Simulation summary

SevenNet-l3i5 (machine-learned potential) predicts that the (001) surface of SrCaGe [Pnma] (9.2 Å film) has an E_surf of 0.38 J m⁻². DFT-PBEsol gives a neutral Ga interstitial in CuPt-ordered Ga2AsSb [R3m] (28-atom cell, from the pure elements) (remark: doubtful: it includes the strain energy of another functional's geometry) a formation energy of 1.48 eV. DFT-PBE predicts that a film, in (0001) orientation, of Si2Ta (≈9-Å-thick layer) has a DOS within ~0.2 eV of E_F of 0.739 states/eV per atom. DFT-PBEsol gives CuAu-ordered GaAlN2 [P-4m2] an a of 3.143 Å and a lattice constant c of 4.425 Å. PBE+D3(BJ) predicts that As substituting for S in VMoS2Te2 [P-6m2] (25% As) has a largest local spin magnetic moment μ_spin of 0.595 μ_B. DFT (LDA) gives monoclinic ordered PbS0.5Te0.5 [Cm, #8] (remark: doubtful: it includes the strain energy of another functional's geometry) an E_f of -0.43 eV per atom. DFT-PBEsol predicts that the (100) surface of GaAl4Sb5 [Imm2] (8.7 Å film) has an E_surf of 0.61 J m⁻². optB88-vdW predicts that monoclinic ordered W0.5Mo0.5Te0.75S0.25Se [Pm, #6] has a theoretical band gap E_g of 0.70 eV. DFT (r2SCAN) gives substitutional bromine on the chlorine site (Br_Cl) (1-fold site) in triclinic Cl4Zr [P-1, #2] (site fraction 1/24) (remark: doubtful: it includes the strain energy of another functional's geometry) a substitution energy E_sub of 0.41 eV. HSEsol predicts that a sheet of WMoTe2S2 has a theoretical band gap E_g of 1.74 eV. HSE06@PBE predicts that tetragonal ordered Zn0.5Cd0.5S [P-4m2, #115] has a theoretical band gap E_g of 2.52 eV. rSCAN predicts that substitutional phosphorus on the sulfur site (P_S) in cattierite (CoS2) (site fraction 1/16) has a DOS within ~0.4 eV of E_F of 0.325 states/eV per atom, a DOS spin polarization near E_F of 87.10 %, a total spin moment m_s of the cell of 6.918 μ_B and a largest local spin magnetic moment μ_spin of 1.066 μ_B. PET-MAD-S 1.6 (machine-learned potential) predicts that the (100) surface of orthorhombic CHf2Si [Pmn21, #31] (4.8-Å-thick slab) has an E_surf of 2.56 J m⁻². PET-OMat-S (machine-learned potential) gives hexagonal Ga2La3Mg3Tl [P-6, #174] a mean atomic volume of 26.8 Å³/atom. PBE+D3(BJ) gives a neutral missing cadmium atom (v_Cd) in trigonal ordered Cd0.5Zn0.5Se0.5Te0.5 [P3m1, #156] (36-atom host supercell, chemical potentials taken from the elemental phases) (remark: doubtful: it includes the strain energy of another functional's geometry) a formation energy of 2.95 eV. r²SCAN0 gives the (110) surface of chalcopyrite AlCuSe2 (10.0-Å-thick slab) an E_vac − E_VBM of 6.71 eV. PET-OMAD-S (machine-learned potential) predicts that La3SeS2 [Immm] has an aggregate shear-wave velocity V_S of 1.853 km s⁻¹ and a Debye temperature from elastic constants of 210.7 K. PBE0@PBE predicts that the (010) surface of PbZnS2 [Cm] (7.6 Å film) (remark: doubtful: the cells may differ in a second way, such as a distortion that only some of them made, so their differences needn't come from the stated change) has an E_vac − E_VBM of 6.16 eV. SevenNet-l3i5 (machine-learned potential) gives orthorhombic PdSi a mean atomic volume of 15.1 Å³/atom. Experimentally, it has a volume of 14.65 Å³/atom (diffraction). MEAM (force field) gives monoclinic Ni3Pd [P21/m, #11] a lowest ω_opt(Γ) (< 0 if imaginary) of 139.2 cm⁻¹. DFT-PBEsol gives a neutral C vacancy in TaNbC [P3m1] (27-atom cell, from the pure elements) a formation energy of 3.02 eV. DFT-PBEsol predicts that the (010) surface of orthorhombic AlAs3GaIn [Imm2, #44] (8.2-Å-thick slab) has an E_vac − E_VBM of 5.04 eV. revPBE+D3(BJ) gives an ultrathin sheet of delta-GaSe (4 layers thick) an electron effective mass of 0.14 mₑ. DFT-PBEsol gives substitutional phosphorus on the selenium site (P_Se) (next to 3 Hf) in trigonal ordered Hf0.5Ti0.5SSe [P3m1, #156] (site fraction 1/8) (remark: doubtful) a total spin moment m_s of the cell of 0.000 μ_B and a largest local spin magnetic moment μ_spin of 0.000 μ_B. r²SCAN+D3(BJ) predicts that the (11-20) surface of RbSrCO3F [P-6m2] (13.2 Å film) has a theoretical smallest valence-to-conduction band gap at the same k-point of 4.312 eV. DFT-PBEsol predicts that the (001) surface of orthorhombic BiCdClS2 [Pnma, #62] (12.5-Å-thick slab) has an average nearest-neighbor distance of 2.559 Å, a film thickness (nucleus to nucleus) of 10.97 Å and a shortest interatomic distance of 2.457 Å. SevenNet-0 (machine-learned potential) gives tetragonal Cd3Cl4F2 [I4/mmm, #139] a max. Γ phonon freq. (computed cell) of 432.9 cm⁻¹. PBE+D3(BJ) gives an ultrathin sheet of rhombohedral BeCSiTe [R3m, #160] (4 layers thick) a DOS within ~0.2 eV of E_F of 0.196 states/eV per atom. revPBE gives a neutral missing carbon atom (v_C) in hexagonal CSi [P63/mmc, #194] (Si-rich limit, 36-atom supercell) (remark: doubtful: it includes the strain energy of another functional's geometry) a formation energy of 2.12 eV. rSCAN predicts that the (010) surface of CsGeBr2Cl [Cm] (16.0 Å film) has an E_vac − E_VBM of 5.87 eV. DFT-PBEsol predicts that monoclinic AlGa2N5Y2 [Cm, #8] has an E_f of -0.97 eV per atom. PBE+D3(BJ) gives an ultrathin sheet of monoclinic Se4SnTi [P2/m, #10] (1-layer) a DOS within ~0.2 eV of E_F of 0.206 states/eV per atom.